{"formula": "Hf6Nb2CrIn3", "sg": "Cmmm", "xc": "HSE", "theoretical electronic band gap [eV]": 0.0}
{"formula": "SrGe3Si", "sg": "I4mm", "xc": "LAK", "theoretical electronic band gap [eV]": 0.0}
{"formula": "ferroelectric LiTaO3", "sg": "R3c", "case": "uniaxial strain ∥ [0001]: +3%, transverse dimensions constant", "xc": "mBJ", "theoretical electronic band gap [eV]": 5.0, "expt.": "unstrained LiTaO3 (R3c): band gap 4.8 eV (powder, UV-vis diffuse reflectance)"}
{"formula": "Mg5S4Te", "sg": "I-4m2", "xc": "r²SCAN+D3(BJ)-ATM", "theoretical electronic band gap [eV]": 2.3}
{"formula": "Ca3CdO4", "sg": "Pmmm", "case": "biaxially strained by -1.5% in the (001) plane, cell otherwise fixed", "xc": "GGA-PBEsol", "theoretical electronic band gap [eV]": 2.3}
{"formula": "zinc-blende GaN", "sg": "F-43m", "case": "+1% biaxial strain in the (110) plane", "xc": "LAK", "theoretical electronic band gap [eV]": 2.2, "expt.": "unstrained GaN (zincblende, F-43m): band gap 3.3 eV (0 K)"}
{"formula": "delafossite CuInO2", "xc": "r²SCAN+D3(BJ)", "theoretical electronic band gap [eV]": 0.7}
{"formula": "VPdGa", "sg": "P-62m", "xc": "HSE", "theoretical electronic band gap [eV]": 0.0}
{"formula": "In2Al3PAs4", "sg": "I-4m2", "case": "strained +3.6% in shear between [001] and [100]", "xc": "TASK", "theoretical electronic band gap [eV]": 2.0}
{"formula": "Zr3RuAl3Sn2", "sg": "P-62m", "xc": "HSE", "theoretical electronic band gap [eV]": 0.0}
{"formula": "Ti2AlN", "sg": "R-3m", "xc": "HSE", "theoretical electronic band gap [eV]": 0.0, "expt.": "Ti2AlN (MAX phase, P63/mmc): band gap 0 eV (a metal, no gap)"}
{"formula": "SrYSi4", "sg": "I-4m2", "xc": "r²SCAN", "theoretical electronic band gap [eV]": 0.0}
{"formula": "InAl2N3", "sg": "I-4m2", "case": "under uniaxial strain of -3% in the [110] direction", "xc": "DD-r²SCANH", "theoretical electronic band gap [eV]": 3.4}
{"formula": "Au2HgGeS2Se2", "sg": "C2", "xc": "r²SCAN", "theoretical electronic band gap [eV]": 1.7}
{"formula": "PbGe2Te3", "sg": "Cm", "xc": "rev-vdW-DF2", "theoretical electronic band gap [eV]": 0.5}
{"formula": "SiO2", "sg": "C222_1", "case": "P = 6 GPa", "xc": "TASK", "theoretical electronic band gap [eV]": 8.8, "expt.": "SiO2 (phase not stated) at ambient pressure: band gap 9.0 eV (indirect)"}
{"formula": "ilmenite-type MgSnO3", "sg": "R-3", "xc": "HSE", "theoretical electronic band gap [eV]": 4.5, "expt.": "MgSnO3 (phase not stated): optical gap 3.38 eV (film, direct allowed, spray-deposited from 1:1 Mg:Sn solution, annealed at 500 C, Tauc plot)"}
{"formula": "HfZrAl", "sg": "P6_3/mmc", "xc": "HSE", "theoretical electronic band gap [eV]": 0.0}
{"formula": "BaSi2", "sg": "P6/mmm", "case": "uniaxial strain ∥ [11-20]: +1%, transverse dimensions constant", "xc": "HSE", "theoretical electronic band gap [eV]": 0.0, "expt.": "unstrained BaSi2 (Pnma): band gap 1.24 eV (diffuse reflectance)"}
{"formula": "Sr2ScO3H", "sg": "I4mm", "xc": "r²SCAN+D3(BJ)", "theoretical electronic band gap [eV]": 4.7}
{"formula": "Y3CuSnS7", "sg": "P6_3", "case": "(0001) in-plane biaxial strain of +2%", "xc": "HSE12s", "theoretical electronic band gap [eV]": 2.9}
{"formula": "Li2MgCdSb2", "sg": "P-4m2", "xc": "HSE", "theoretical electronic band gap [eV]": 1.6}
{"formula": "TaPO5", "sg": "P4/nmm", "case": "at 5 GPa", "xc": "HSE12s", "theoretical electronic band gap [eV]": 5.6}
{"formula": "LaIn2BiS4", "sg": "P2/m", "xc": "B3PW91", "theoretical electronic band gap [eV]": 1.3}